Computed values

r²SCAN+rVV10 run on LaGa₃O₆ (Cmc2₁, #36) finished: theoretical band gap = 3.29 eV
r²SCAN+rVV10 run on Cu4Bi2O (Cmcm) finished: theoretical band gap = 0.00 eV
hybrid DFT (HSE06) run on CaPtO₃ (Cmcm, #63) finished: theoretical band gap = 3.11 eV
DFT (r2SCAN) run on NaCaNi₂Ti₈N₁₂ (Pmma, #51) finished: theoretical band gap = 0.00 eV
r²SCAN+rVV10 run on Sc₂Te₃ (scandium sesquitelluride) (R3̄m, #166) finished: theoretical band gap = 0.72 eV
GW (G0W0@r²SCAN) run on Li6Al3TaF20 (Cmm2) finished: theoretical band gap = 7.37 eV
DFT (r2SCAN) run on SnP₂S₆ (R3, #146) finished: theoretical band gap = 1.57 eV [experiment: band gap = 2.3 eV (layered rhombohedral R3, single crystal, UV-Vis-NIR transmission)]
DFT (r2SCAN) run on SrMg₂O₃ (P4₂/mnm, #136) finished: theoretical band gap = 3.54 eV
hybrid DFT (HSE06) run on ilmenite-type calcium metaplumbate finished: theoretical band gap = 2.81 eV
r²SCAN+U run on NbMoO₄ (Cmmm, #65) finished: theoretical band gap = 0.84 eV
hybrid DFT (HSE06) run on SrB₂O₃(OH)₂ (Cm, #8) finished: theoretical band gap = 5.86 eV
HSE06+D3 run on MgNiFeSnSe₄ (P6₃mc, #186) finished: theoretical band gap = 0.23 eV
hybrid DFT (HSE06) run on KHgAs (P6₃/mmc, #194) finished: theoretical band gap = 0.00 eV [experiment: band gap = 0.14 eV (single crystal, thermal activation fit of resistivity)]
DD-RSH-CAM with spin-orbit coupling run on NbPO₅ (niobyl phosphate) (C222₁, #20) finished: theoretical band gap = 5.24 eV
DFT (r2SCAN) run on Pt₂WO₅ (P1, #1) finished: theoretical band gap = 0.00 eV
hybrid DFT (HSE06) run on SrBe(CO3)2 (C2) finished: theoretical band gap = 7.11 eV